Simulation summary

Q: What does GGA-PBE give for PbZnTe₂ (R-3m, No. 166) (at a pressure of 2 GPa)?
A: The near-Fermi-level density of states (DOS, window half-width ≈ 0.2 eV) is 0.193 states/eV per atom and the Fermi velocity averaged over the Fermi surface is 5.962 10⁵ m/s.

Q: What does rigid-ion Morse (force field) give for MgZnGe₂O₆ (R3, No. 146) (remark: without LO-TO splitting)?
A: The top zone-centre optical mode is 865 1/cm.

Task: estimate the GGA-PBEsol result for InGa2P2Bi (P3m1).
Answer: volume 25 Å3/atom

Task: estimate the GGA-PBE result for rock salt ScN (Fm-3m, No. 225) (using the HfN cell parameters).
Answer: calculated band gap 0.0 eV
Measurements on unstrained ScN (Fm-3m) find a band gap of 0.9 eV.

Q: What does GGA-PBE give for YCrO₃ (Pnma, No. 62) (-1.5% equibiaxial strain in (001)) (remark: not the ground state)?
A: The volume is 11 Å3/atom.

Q: What does LAK give for V₄S₃Se₃Te₂ (Pm, No. 6)?
A: The calculated band gap is 0.0 eV.

Q: What does PET-OMat-S (machine-learned potential) give for Y6ScGaN8 (C2/m)?
A: The volume is 14 Å3/atom.

Task: estimate the PET-MAD-S 1.6 (machine-learned potential) result for cubic CaZrO₃.
Answer: volume 14 Å3/atom
When it is measured, the volume is 12.99 Å³/atom (diffraction).

Q: What does GGA-PBEsol give for Sn4GeSiO8 (P3m1) (remark: doubtful)?
A: The CBM effective mass is 0.84 m₀.

Q: What does GGA-PBEsol give for a 2D form of VTe₂?
A: The average nearest-neighbor distance ⟨dNN⟩ is 2.670 Å, the thickness d from the bottommost to the topmost atom is 3.471 Å, the lattice constant a is 3.511 Å and the average distance from the V site to its 6 nearest neighbors is 2.671 Å.

Task: estimate the MACE-MPA-0 (machine-learned potential) result for Ta3NbRu4 (I4/mmm) (remark: without LO-TO splitting).
Answer: top zone-centre optical mode 206 1/cm

Q: What does DFT-LDA give for LiNbO3-type LiTaO₃?
A: The volume is 10 Å3/atom.
Experimentally, LiTaO3 (R3c) has a volume of 10.57 Å³/atom (293 K, diffraction).

Q: What does GGA-PBEsol give for HfZr₃O₈ (Pm, No. 6)?
A: The theoretical density is 3.850 g/cc, the average nearest-neighbor distance ⟨dNN⟩ is 1.987 Å, the lattice constant a is 6.476 Å, the lattice constant b is 3.996 Å, the c-axis length is 9.669 Å and the lattice angle β of the conventional cell is 90.01 degrees.

Task: estimate the GGA-PBEsol result for GaAl₆N₇ (R3m, No. 160) (-0.5% equibiaxial strain in (0001)).
Answer: lattice constant a 3.092 Å, c-axis length 53.38 Å, theoretical density 3.715 g/cc, average nearest-neighbor distance ⟨dNN⟩ 1.894 Å, shortest center-to-vertex distance in the N coordination polyhedron 1.885 Å and longest N bond length in the first coordination shell 1.952 Å

Task: estimate the DFT-LDA result for VSnSe₄ (P-3m1, No. 164) (-1.2% equibiaxial strain in (0001)).
Answer: spin polarization near the Fermi level 47.83 % and largest single-site spin moment (m_max) 1.100 Bohr magnetons

Task: estimate the GGA-PBEsol result for Cu₄GeP₁₀ (R3m, No. 160).
Answer: near-Fermi-level density of states (DOS, window half-width ≈ 0.4 eV) 0.106 states/eV per atom

Q: What does GGA-PBEsol give for Hf₂Nb₂TiC₅ (I4mm, No. 107) (at a pressure of 4 GPa)?
A: The lattice constant a is 3.163 Å, the c-axis length is 22.24 Å, the theoretical density is 9.710 g/cc, the average nearest-neighbor distance ⟨dNN⟩ is 2.188 Å, the shortest center-to-vertex distance in the Nb coordination polyhedron is 2.121 Å and the longest Nb bond length in the first coordination shell is 2.284 Å.

Task: estimate the HSE06@PBE result for GeSi5N8 (Pm) (+1.6% uniaxial strain along [100], other dimensions held).
Answer: calculated direct band gap 5.461 eV

Task: estimate the PBE+D3(BJ) result for LiAu₂SbI₆ (P4/m, No. 83).
Answer: volume 34 Å3/atom

Q: What does r²SCAN give for Ti₃Hf₂C₂N₃ (R3m, No. 160) (-2.4% equibiaxial strain in (0001))?
A: The near-Fermi-level density of states (DOS, window half-width ≈ 0.2 eV) is 0.259 states/eV per atom, the strain-induced change in total energy is 23.60 meV per atom and the mean in-plane stress σ∥ (positive = tensile) is -15.15 GPa.

Task: estimate the PET-MAD-S 1.6 (machine-learned potential) result for CdPbAs2 (P-4m2).
Answer: modulus of rigidity (Hill average) 18.56 GPa, isotropic Young's modulus in the Voigt–Reuss–Hill (VRH) scheme 49.57 GPa, c11 78.35 GPa, c12 29.80 GPa, c13 42.44 GPa and c33 65.07 GPa

Q: What does HSE give for W₂CrS₆O₃ (Cmmm, No. 65)?
A: The calculated band gap is 0.0 eV.

Task: estimate the GGA-PBE result for SnGe (Fmmm) (+0.75% shear strain between [010] and [100]) (remark: without LO-TO splitting).
Answer: top zone-centre optical mode 192 1/cm

Q: What does r²SCAN give for Ru3Si (Fm-3m)?
A: The near-Fermi-level density of states (DOS, window half-width ≈ 0.2 eV) is 0.921 states/eV per atom, the Fermi velocity averaged over the Fermi surface is 2.805 10⁵ m/s, the spin polarization near the Fermi level is 28.02 % and the largest single-site spin moment (m_max) is 1.633 Bohr magnetons.

Task: estimate the GGA-PBEsol result for SiGe5N8 (Pm) (-1% biaxial strain in the (010) plane).
Answer: volume 12 Å3/atom

Q: What does CHGNet 0.3.0 (machine-learned potential) give for FePdCo₂ (I4/mmm, No. 139) (+1.2% equibiaxial strain in (001))?
A: The strain-induced change in total energy is 0.253 meV per atom and the mean in-plane stress σ∥ (positive = tensile) is 0.233 GPa.

Q: What does SevenNet-l3i5 (machine-learned potential) give for Ba₂Ir₂N₃F₃ (Fmm2, No. 42) (remark: doubtful: it relaxed to a cell whose proportions differ from the given one's by over 8%)?
A: The formation energy per atom is -1.3 eV per atom.

Q: What does HSE give for Cs₂LiSbI₆ (Fm-3m, No. 225) (at a pressure of 3 GPa)?
A: The calculated band gap is 2.1 eV.

Task: estimate the HSE result for VSn₂S₆ (P-3m1, No. 164) (at a pressure of 3 GPa).
Answer: largest single-site spin moment (m_max) 1.204 Bohr magnetons

Task: estimate the GGA-PBE result for ZrCuPb (P6₃/mmc, No. 194) ((0001) biaxial strain, ε∥ = +2.4%, ε⊥ = 0).
Answer: near-Fermi-level density of states (DOS, window half-width ≈ 0.2 eV) 0.425 states/eV per atom, strain-induced change in total energy 15.03 meV per atom and mean in-plane stress σ∥ (positive = tensile) 5.014 GPa

Task: estimate the PBE+U result for Mg₁₇Eu₂Ru₄ (I-42m, No. 121).
Answer: formation energy per atom 0.0 eV per atom

Q: What does PET-MAD-S 1.6+D3(BJ) (machine-learned potential) give for Al₄TeSe₂S (P3m1, No. 156)?
A: The bulk modulus B is 27 GPa.